In experiments on unstrained SZn (F-43m), the highest zone-centre phonon is 278 cm⁻¹ (at 16 K, by Raman scattering). We ran r²SCAN on trigonal SZn (P3m1, trigonal) (+1% biaxial strain in the (10-10) plane) (remark: without LO-TO splitting) and found that its highest zone-center phonon is 337 cm⁻¹. When orthorhombic Ba2Zn3 (Immm, orthorhombic) is calculated with PBEsol (remark: without LO-TO splitting), the highest zone-center phonon is 194 cm⁻¹. As measured, NbO4Y (M fergusonite (monoclinic), C2/c) has a highest zone-centre phonon of 832 cm⁻¹ (Raman-active modes only, Raman spectroscopy). When orthorhombic NbO4Y (Cmmm, orthorhombic) is calculated with r²SCAN+D3(BJ) (remark: without LO-TO splitting), the highest zone-center phonon is 802 cm⁻¹. We ran r²SCAN on triclinic AlCdGaNa2S8Zn3 (P1, triclinic) (remark: without LO-TO splitting) and found that its highest zone-center phonon is 449 cm⁻¹. We ran HSE06 on orthorhombic Cd3STe3Zn (Pmm2, orthorhombic) (+2% uniaxial strain along [001], other dimensions held) (remark: without LO-TO splitting) and found that its highest zone-center phonon is 247 cm⁻¹. When SnSe (P3m1) is calculated with r²SCAN+rVV10 (remark: without LO-TO splitting), the highest zone-center phonon is 203 cm⁻¹. Experimentally, unstrained PbSe (NaCl type, Fm-3m) has a zone-centre TO phonon of 44 cm⁻¹ (77 K). When rock-salt PbSe (Fm-3m) (+1.2% biaxial strain in the (110) plane) is calculated with r²SCAN (remark: without LO-TO splitting), the highest zone-center phonon is 32 cm⁻¹. We ran MACE-MPA-0 (machine-learned potential) on Ru2CuNi (Pmm2) (remark: without LO-TO splitting) and found that its highest zone-center phonon is 214 cm⁻¹. We ran HSE06+D3(BJ) on triclinic Br2NbTe2 (P-1, triclinic) (remark: without LO-TO splitting) and found that its highest zone-center phonon is 282 cm⁻¹. We ran r²SCAN on tetragonal Ga3N4Y (I-42m, tetragonal) (on the lattice of InGa3N4) (remark: without LO-TO splitting) and found that its highest zone-center phonon is 683 cm⁻¹. When orthorhombic PtRh2V (Ama2, orthorhombic) is calculated with PBEsol (remark: without LO-TO splitting), the highest zone-center phonon is 254 cm⁻¹. We ran r²SCAN on hexagonal NiRu5 (P-6m2, hexagonal) (+1.2% uniaxial strain along [1-100]) (remark: without LO-TO splitting) and found that its highest zone-center phonon is 268 cm⁻¹. When rhombohedral Se3Ti2 (R-3c, rhombohedral) (-0.5% biaxial strain in the (0001) plane) is calculated with PBEsol (remark: without LO-TO splitting), the highest zone-center phonon is 311 cm⁻¹. When tetragonal AuBr2Cs3 (I4/mmm, tetragonal) is calculated with HSE06 (remark: without LO-TO splitting), the highest zone-center phonon is 71 cm⁻¹. When rhombohedral BeS4SeZn4 (R3m, rhombohedral) is calculated with PBEsol (remark: without LO-TO splitting), the highest zone-center phonon is 582 cm⁻¹. We ran Hartree-Fock on ThTeF2 (Pmmn) (remark: without LO-TO splitting) and found that its highest zone-center phonon is 389 cm⁻¹. We ran EAM (force field) on h-Al2Ti (remark: without LO-TO splitting) and found that its highest zone-center phonon is 399 cm⁻¹. When BaFeRhP2 (I-4m2) (+1% uniaxial strain along [001], other dimensions held) is calculated with HSE06 (remark: without LO-TO splitting), the highest zone-center phonon is 410 cm⁻¹. We ran LDA on rhombohedral GePTe3 (R-3, rhombohedral) (remark: without LO-TO splitting) and found that its highest zone-center phonon is 295 cm⁻¹. When monoclinic Pd5Sn (C2/m, monoclinic) is calculated with r²SCAN (remark: without LO-TO splitting), the highest zone-center phonon is 206 cm⁻¹. We ran PBEsol on orthorhombic AlAuTiZn (Pmmm, orthorhombic) (on the lattice of TiAuZnGa) (remark: without LO-TO splitting) and found that its highest zone-center phonon is 343 cm⁻¹. When monoclinic GeMg2Pt2Si3Sr2 (C2, monoclinic) is calculated with HSE06 (remark: without LO-TO splitting), the highest zone-center phonon is 384 cm⁻¹. When orthorhombic Pt2Re (Cmcm, orthorhombic) is calculated with PBEsol (remark: without LO-TO splitting), the highest zone-center phonon is 194 cm⁻¹. We ran r²SCAN on tetragonal HfN2Sr (P4/nmm, tetragonal) (remark: without LO-TO splitting) and found that its highest zone-center phonon is 750 cm⁻¹. When tetragonal CdHfPd6 (P4/mmm, tetragonal) is calculated with r²SCAN (remark: without LO-TO splitting), the highest zone-center phonon is 195 cm⁻¹. As measured, Cl3CsGe (R3m) has a highest zone-centre phonon of 237 cm⁻¹ (powder, unpolarised Raman). We ran PBEsol on rhombohedral Cl3CsGe (remark: without LO-TO splitting) and found that its highest zone-center phonon is 168 cm⁻¹. When cubic AgCu4La (F-43m, cubic) is calculated with HSE06 (remark: without LO-TO splitting), the highest zone-center phonon is 223 cm⁻¹. We ran HSE06 on rhombohedral HgS2Se3Zn4 (R3m, rhombohedral) (remark: without LO-TO splitting) and found that its highest zone-center phonon is 327 cm⁻¹. When monoclinic Al4As3GaNP (Cm, monoclinic) is calculated with PET-MAD-S 1.6 (machine-learned potential) (remark: without LO-TO splitting), the highest zone-center phonon is 666 cm⁻¹. Experiment gives MgSO4 (Pnma) a highest zone-centre phonon of 1256 cm⁻¹ (powder, Raman spectroscopy). When MgSO4 (I-4) is calculated with PBEsol (remark: without LO-TO splitting), the highest zone-center phonon is 1111 cm⁻¹. We ran PET-MAD-S 1.6 (machine-learned potential) on Ta2ZnGa3 (R-3m) (remark: without LO-TO splitting) and found that its highest zone-center phonon is 356 cm⁻¹. We ran optPBE-vdW on rhombohedral As3Ga2In2P (R3m, rhombohedral) (remark: without LO-TO splitting) and found that its highest zone-center phonon is 302 cm⁻¹.